First-principles data

Formula  Symmetry  experimental value  Method  Result
CrS  #15  -  DFT-r2SCAN  transport spin polarization for the optimal current direction 0.0 %; maximum altermagnetic splitting ΔE_max 0.00 eV; average altermagnetic spin splitting 0.000 eV; E(lowest non-altermagnetic order) − E(lowest altermagnetic order) -114.5 meV per magnetic atom
Li2TiO3  #151  Li2TiO3 (C2/c): density 3.42 g/cm³  DFT-r2SCAN  ρ 3.58 g/cc; energy relative to competing phases 13 meV/atom; atomization energy per atom 5.58 eV/atom
MnCu6In  #166  -  DFT-r2SCAN  E_f 0.03 eV/atom
K3AuSe2  #167  volume 34.49 Å³/atom (diffraction)  DFT-HSE06  V/N 35.6 Å³ per atom
MgMnTe2  #33  -  r2SCAN+rVV10  V/N 32.2 Å³ per atom
CoF3  #65  CoF3 (R-3c): formation enthalpy -185 kcal/mol (298 K)  r2SCAN+U  E_f -2.10 eV/atom
LaMo2Re2Si2  Cmmm  -  DFT-r2SCAN  incompressibility 152 GPa
CeAgSi  #186  -  DFT-r2SCAN  V/N 22.9 Å³ per atom
Fe8Ge3O16  #8  -  r2SCAN+U  E_f -1.70 eV/atom
TiNF  #59  -  DFT-HSE06  V/N 12.7 Å³ per atom
hexagonal Rb3Sb  #194  Rb3Sb (cubic): density 3.64 g/cm³ (X-ray density); Rb3Sb (cubic, Li3Bi type, Fm-3m): band gap 1.0 eV (p-type); Rb3Sb (β, Fm-3m): band gap 1.0 eV  HSEsol  calculated direct band gap 0.73 eV; calculated band-gap energy (incl. SOC) 0.55 eV; ρ 3.32 g/cc; energy relative to competing phases -69 meV/atom
Cs2LiAuCl6  #139  -  r2SCAN+rVV10  ρ 4.07 g/cc; energy relative to competing phases 14 meV/atom; atomization energy per atom 3.09 eV/atom
CsPbTaO5  #12  -  DFT-r2SCAN  total magnetic moment per atom 0.00 Bohr magnetons per atom
Li2AgB2  #166  -  DFT-r2SCAN  V/N 11.8 Å³ per atom
gamma-Fe2WO6  -  -  DFT-r2SCAN  total magnetic moment per atom 0.00 Bohr magnetons per atom
RbBaBi  #62  -  r2SCAN+rVV10  total magnetic moment per atom 0.00 Bohr magnetons per atom